1. MnB2GeO6 (space group R-3), AFM, alternating (10-10) planes: r²SCAN maximum site-projected spin moment 4.468 Bohr magnetons, energy relative to the FM-initialized state -1.93 meV per Mn atom
2. Si3GeC4 (space group Amm2), P = 6 GPa: r2SCAN0 theoretical direct gap E_g,dir 4.568 eV
3. B2PN (space group I-42d): GFN1-xTB (tight binding) minimum optical phonon frequency ω_min at the Γ point (imaginary modes negative) 377.9 1/cm
4. CrB-type vanadium monoboride, uniaxial strain ε = -2.25% along [100]: r²SCAN V/N 9 A^3/atom; vs experiment: unstrained VB (Cmcm): volume 9.16 Å³/atom (295 K, diffraction)
5. gallium antimonide (space group Cmcm): HSE theoretical electronic band gap 0.0 eV; vs experiment: GaSb (zincblende, F-43m): band gap 0.81 eV (4 K)
6. davemaoite (calcium metasilicate) (space group Pm-3m): LMBJ theoretical electronic band gap 5.5 eV
7. C5H13O3P (space group P21/c), P = 1 GPa: r2SCAN+D3(BJ) CBM effective mass 0.66 mₑ
8. VTi3C3 (space group Cmcm): GFN1-xTB (tight binding) minimum optical phonon frequency ω_min at the Γ point (imaginary modes negative) 178.4 1/cm